First-principles data

Formula & Symmetry & Case & lab value & Theory & Remark & Result \\
\hline
RuPt4Cu2Al & P4/mmm & Al_Cu⁰ (next to 8 Pt and 4 Ru), 32-atom simulation cell & - & DFT (r2SCAN) & - & average outward displacement of the defect's nearest neighbors 0.006 Å; max. displacement of host atoms 0.008 Å \\
Ru3PtGa4 & R-3m & - & - & LDA (VWN) & - & D(E) averaged from about 0.4 eV below to about 0.4 eV above E_F 0.425 states/eV per atom \\
Hf6C & P-31m & V_C⁰, C-rich environment, 28 atoms per supercell & - & SevenNet-0 (machine-learned potential) & - & formation enthalpy 2.24 eV \\
CsVP2S7 & C2 & - & - & DFT (PBEsol) & - & ΔE_f -0.64 eV/atom \\
TiTaW2(110) surface & F-43m & film thickness 4.5 Å & - & hybrid DFT (HSE06) & - & D(E) averaged from about 0.2 eV below to about 0.2 eV above E_F 1.042 states/eV per atom \\
ZrSe2 (zirconium diselenide) & C2/m & P_Se, 1 out of 24 & - & r2SCAN+D3(BJ) & - & a 6.533 Å; lattice constant b 3.787 Å; c-axis length 6.642 Å; ⟨d_NN⟩ (dopant site, 3-fold coordination) 2.536 Å; volumetric strain based on volume per atom -1.249 % \\
Hf4NiAl & P4/mcc & - & - & DFT (r2SCAN) & - & D(E) averaged from about 0.4 eV below to about 0.4 eV above E_F 1.118 states/eV per atom \\
Li2TeF6 & P312 & - & - & SevenNet-l3i5 (machine-learned potential) & - & bulk elastic modulus 33 GPa \\
Mn4N & Pm-3m & Bi substituting for Mn (12-fold site), 12.5% Bi & - & DFT (PBEsol) & doubtful & D(E) averaged from about 0.4 eV below to about 0.4 eV above E_F 0.853 states/eV per atom; spin polarization around the Fermi energy 24.80 %; total magnetic moment per cell 0.123 Bohr magnetons; largest local magnetic moment (spin contribution) 3.399 Bohr magnetons \\
LuScS2Br2 & Pmm2 & sheet, 1 layer & - & rVV10 & - & cleavage energy E_cl 0.28 J/m^2 \\
Ca3Al2Ge4(110) surface & C2/m & film thickness 3.8 Å & - & DFT (PBEsol) & doubtful: the gap is so narrow that the bands may be crossed or inverted & calculated direct gap E_g,dir 0.100 eV \\
Pt4Ni2GeSi2 & Pm & As_Si (site 2 of 2), 1 out of 8 & - & DFT (r2SCAN) & - & D(E) averaged from about 0.4 eV below to about 0.4 eV above E_F 0.224 states/eV per atom \\
Cu4ZnHgSn2Se4Te4 & Amm2 & - & - & MACE-MPA-0 (machine-learned potential) & - & ΔE_f -0.27 eV/atom \\
AgIn4 & I4/m & - & - & r2SCAN+SOC & - & D(E) averaged from about 0.2 eV below to about 0.2 eV above E_F 0.432 states/eV per atom \\
AuAg2SiSe4 & I-42m & - & - & PET-MAD-S 1.6 (machine-learned potential) & - & average volume per atom 24.9 Å^3/atom \\
NiO2 (nickel dioxide) & P63mc & nanosheet, thickness of 3 layers & - & r2SCAN+rVV10 & - & directionally averaged hole effective mass (harmonic mean) 2.807 m_e \\
Ba3Sr3Ta2N6 & Pm & - & - & PET-MAD-S 1.6+D3(BJ) (machine-learned potential) & - & average volume per atom 21.6 Å^3/atom \\
Cd2HgS3(100) surface & Cmc21 & film thickness 12.4 Å & - & DFT (r2SCAN) & - & ionization potential (IP) 6.09 eV \\
PtPd3Te8 & C2/m & - & - & DFT (LDA) & doubtful: it includes the strain energy of another functional's geometry & ΔE_f -0.38 eV/atom \\
Sr5Ge3 & I4/mcm & Si_Ge (8-fold site), 1 out of 12 & - & rev-vdW-DF2 & doubtful: it includes the strain energy of another functional's geometry & ΔE_sub 0.68 eV \\
CuGeAsS & R3m & P substituting for As, 12.5% P & - & DFT (PBEsol) & - & D(E) averaged from about 0.4 eV below to about 0.4 eV above E_F 0.116 states/eV per atom \\
Pt3TeS2Se3 & Cm & V_S⁰ (site 2 of 2), 27-atom simulation cell & - & r2SCAN+D3(BJ) & - & D(E) averaged from about 0.4 eV below to about 0.4 eV above E_F 0.263 states/eV per atom \\
Au2AgAl & P4/mmm & - & - & DFT (PBEsol) & - & calculated band gap 0.00 eV \\
V4Mo & - & (0001) film, about 9 Å thick ({111} on the underlying cubic axes), with Ti for the outermost V & - & DFT (PBEsol) & - & ⟨d_NN⟩ 2.525 Å; thickness between the outermost atoms 7.839 Å; separation between a replacement atom and the closest atom in the rest of the thin film 2.618 Å \\
Ba8Pt5 & Amm2 & neutral Ba vacancy (9-fold site), 26-atom cell & - & DFT (r2SCAN) & - & average outward displacement of the defect's nearest neighbors 0.029 Å; max. displacement of host atoms 0.694 Å \\
cubic spinel cadmium indate & - & Cu_In, 1 out of 8 & - & r2SCAN+rVV10 & - & total magnetic moment per cell 2 Bohr magnetons; largest local magnetic moment (spin contribution) 1.010 Bohr magnetons \\
W2MoTe6 & P3m1 & neutral Te vacancy (site 6 of 6), 36-atom cell & - & hybrid DFT (HSE06) & doubtful: the k-mesh, or the interpolation on it, may be too coarse & calculated energy gap between occupied and unoccupied states 0.070 eV \\
ZrCo2Al & Fm-3m & (110) surface, 8.5 Å film & - & DFT (PBEsol) & - & E_vac − E_F 4.13 eV \\
InCr4CoSe8 & F-43m & Cu_i⁰, relative to the pure elements, supercell of 28 atoms & - & N12 & doubtful: it includes the strain energy of another functional's geometry & formation enthalpy 0.80 eV \\
chalcopyrite silver indium selenide & - & - & band gap = 1.22 eV (single crystal, 295 K, optical absorption edge) & mBJ & - & calculated width of the largest electronic gap close to E_F 1.018 eV; calculated energy gap between occupied and unoccupied states 1.018 eV \\
RuIr3 & P63/mmc & Cr_Ru, 1 out of 6 & - & HSE12s & - & D(E) averaged from about 0.4 eV below to about 0.4 eV above E_F 0.878 states/eV per atom \\
ZnInAl10 & C2/m & - & - & vdW-DF-cx & - & D(E) averaged from about 0.4 eV below to about 0.4 eV above E_F 0.347 states/eV per atom \\